DFT results

| Formula | Space group | System | Method | Remark | Result | experiment |
|---|---|---|---|---|---|---|
| ordered Hf0.75Ti0.25O2 | Pmmm | - | SevenNet-0 (machine-learned potential) | - | volume 12 Å³/atom | - |
| As2I3P5 | Cm | at 8 GPa | LDA | - | DOS within ~0.2 eV of E_F 0.336 states/eV per atom | - |
| PrB6 (praseodymium hexaboride) | Pm-3m | - | MACE-MPA-0 (machine-learned potential) | - | speed of sound (longitudinal, polycrystalline) 8.198 km s⁻¹; polycrystalline transverse sound velocity 4.346 km s⁻¹; θ_D from the mean sound velocity 663.4 K | Debye temperature = 730 K |
| AlCo2Fe | P4/mmm | - | PBE | - | volume 12 Å³/atom | - |
| Mo4S5Se3 | P3m1 | -1.2% biaxial strain in the (0001) plane | PBE+D3(BJ) | - | volume 18 Å³/atom | - |
| ZnCuOS | Pmmm | - | MACE-MPA-0 (machine-learned potential) | - | volume 14 Å³/atom | - |
| Mg2PdPt | Fm-3m | +1% uniaxial strain along [111], other dimensions held | LDA | - | DOS within ~0.2 eV of E_F 0.357 states/eV per atom; mean Fermi velocity ⟨v_F⟩ 7.922 10⁵ m/s | - |
| LaPd5 | P6/mmm | - | revTPSS | - | volume 18 Å³/atom | volume = 17.97 Å³/atom (diffraction) |
| ordered YTa0.5Nb0.5O4 | P2 | - | PBE | - | a-axis length 5.143 Å; lattice constant b 5.505 Å; unit-cell edge length c 5.335 Å; mass per unit volume 6.412 g/cm³; mean nearest-neighbour distance 1.985 Å; conventional-cell β 96.34 ° | - |
| CuO2Rb3 | R-3c | - | PBE | doubtful | hole effective mass (harmonic mean over directions) 5.958 mₑ | - |
| Bi3SbTe6 | - | nanosheet | PBE | - | ionization energy 5.2 eV | - |
| VSi2 (vanadium disilicide) | I4/mmm | - | MACE-MPA-0 (machine-learned potential) | - | formation enthalpy -0.4 eV/atom | VSi2 (P6222): formation enthalpy = -122 kJ/mol (298 K, Knudsen effusion mass spectrometry) |
| Cd5MgS6 | Cm | - | PBE | - | hole effective mass (harmonic mean over directions) 0.450 mₑ | - |
| InGaN2 | Cm | +5.4% shear strain between [100] and [010] | PBE+D3(BJ) | - | electron band mass 0.05 mₑ | - |
| TaRe2S5Se | - | sheet, +2.4% uniaxial strain in its plane, at right angles to a shortest lattice vector, other dimensions held | r2SCAN | doubtful: the average over energy may be far from the value at the Fermi level itself, and can even change the other way | DOS within ~0.2 eV of E_F 0.332 states/eV per atom | - |
| Mo3WSi8 | Immm | +1% biaxial strain in the (010) plane | PBE | - | volume 14 Å³/atom | - |